Formula, Symmetry, Case, Functional, Remark, Result, experiment
ZrPtS2Se2, -, two-dimensional crystal, r²SCAN, doubtful, E_vac − E_CBM 5.16 eV, -
tetragonal Fe2CoPd, "P4/mmm, No. 123", -3% biaxial strain in the (001) plane, PBE, -, volume per atom 12.5 Å3/atom, -
wurtzite-derived β-CuGaO2, -, -, PBEsol, -, length of lattice vector a 5.338 Å; b lattice parameter 6.444 Å; c-axis lattice parameter 5.423 Å; calculated density 5.884 g/cm3; average nearest-neighbour interatomic distance 1.877 Å; smallest first-neighbour distance of oxygen 1.855 Å, "a = 5.46, b = 6.61, c = 5.274 Å (293 K, synchrotron powder X-ray diffraction, on the paper's own axes); CuGaO2 (R-3m): density = 6.034 g/cm³ (X-ray)"
V4AlC3 MAX phase, P63/mmc, +1.5% biaxial strain in the (0001) plane, WC, -, density of states N(E) averaged over approximately EF ± 0.4 eV 0.449 states/eV per atom, -